DFT results

Calculations on BaTiO3 [Pm-3m] (on the lattice of BaSnO3) with PET-OMat-S (machine-learned potential) yield a bulk elastic modulus of 93 GPa. As measured, unstrained BaTiO3 (cubic perovskite, Pm-3m) has a bulk modulus of 200 GPa.
Calculations on TiSi$_3$O$_8$ [C2/m, no. 12] (+1.5% biaxial strain in the (010) plane) with LDA yield a harmonic average of the effective mass of holes over crystal directions of 1.676 mₑ.
Calculations on Bi$_2$SbSe$_3$ [P3m1, no. 156] with PBE (remark: doubtful: the gap is so narrow that the bands may be crossed or inverted) yield a calculated lowest direct band-gap energy E$_{dir}$ of 0.019 eV.
Calculations on FeCo$_2$Ni$_4$Au [Pmm2, no. 25] with vdW-DF2 yield a magnetization M of 1.0 Bohr magnetons per atom.
Calculations on A15 trichromium silicide (at 8 GPa) with PBE yield a near-Fermi-level density of states (DOS, window half-width ≈ 0.2 eV) of 0.683 states/eV per atom.
Calculations on dimanganese antimonide [P4/nmm, no. 129] with PBEsol (remark: not the ground state) yield a volume of 16 Å³/atom. Experiment gives it a volume of 18.17 Å³/atom (diffraction).
Calculations on Au$_4$InSn [C2, no. 5] with PBEsol yield a minimum first-shell distance around Au of 2.837 angstrom and a first-shell Au bond distance (max.) of 3.476 angstrom.
Calculations on Sn$_2$NTe [Pmm2, no. 25] with PBE yield a calculated band-gap energy of 0.0 eV.
With PBE, we obtain for Ba$_2$Ti$_2$Co$_2$As$_4$O [I4/mmm, no. 139] (+1.2% biaxial strain in the (001) plane) a near-Fermi-level density of states (DOS, window half-width ≈ 0.4 eV) of 0.668 states/eV per atom, a spin polarization ratio near the Fermi energy of 5.27 %, a max. atomic spin moment m$_s$ of 0.614 Bohr magnetons, a strain energy of 2.689 meV atom⁻¹ and an average in-plane normal stress (+ tensile, − compressive) of 1.881 GPa.
With SevenNet-0 (machine-learned potential), we obtain for Sr2AgInO4 [P4/mmm] an enthalpy of formation of -1.8 eV/atom.
Calculations on tetragonal hafnium oxide (+0.75% biaxial strain in the (001) plane) with PET-OMAD-S (machine-learned potential) yield a strain energy of 2.120 meV atom⁻¹ and an average in-plane normal stress (+ tensile, − compressive) of 4.138 GPa.
With r2SCAN, we obtain for ilmenite silver antimonate a volume of 14 Å³/atom. As measured, AgSbO3 (Fd-3m) has a volume of 13.44 Å³/atom (298 K, diffraction).
With r2SCAN, we obtain for B1 indium arsenide a C$_{44}$ of 22.59 GPa, a ν$_{VRH}$ of 0.304, a polycrystalline longitudinal elastic wave velocity v$_l$ of 4.103 km s⁻¹, an aggregate shear-wave velocity V$_S$ of 2.177 km s⁻¹ and a Debye temperature from elastic wave velocities of 254.8 K. Experiment gives InAs (F-43m) a Poisson's ratio of 0.28 (polycrystal), a longitudinal speed of sound of 4.35 km/s, a transverse speed of sound of 2.35 km/s and a Debye temperature of 249 K (bulk value).
With r2SCAN+D3(BJ), we obtain for Ti$_2$Sn$_2$S$_5$Se$_3$ [Pm, no. 6] (on the lattice of Zr2Sn2S5Se3) a near-Fermi-level density of states (DOS, window half-width ≈ 0.4 eV) of 0.213 states/eV per atom.
With MACE-MPA-0+D3(BJ) (machine-learned potential), we obtain for HgZnSe$_2$ [P3m1, no. 156] a lowest zone-centre optic mode frequency (negative when imaginary) of 25.81 cm⁻¹.
Calculations on HfGe$_2$Si$_3$N$_8$ [Cm, no. 8] (+2.4% uniaxial strain along [001]) with PET-OMat-S (machine-learned potential) yield a strain energy of 6.373 meV atom⁻¹ and a uniaxial stress (tension positive) of 8.166 GPa.